Computed values

Calculations on RbNaO (space group P4/nmm) with G0W0 with spin-orbit coupling yield a calculated VBM–CBM gap of 4.44 eV.
With phonons alone in r²SCAN, at 300 K, we obtain for CaLaZn10 (space group Pmmm) an electron MFP at 300 K (r²SCAN, incl. SOC correction if any) of 8.0 nm and a phonon-limited electrical resistivity at 300 K of 21.74 μΩ-cm.
With r²SCAN, at 300 K with vibrations, we obtain for Ga₂S₃ (space group R3̄c) an equilibrium volume at 300 K (r2SCAN + phonons) of 18.42 Å³ per atom. Experiment gives Ga2S3 (Cc) a volume of 21.34 Å³/atom (294 K, diffraction).
With DFT (r2SCAN), we obtain for ScCu₂Si₂ (space group I4/mmm) a net magnetization of 0.00 μB/atom.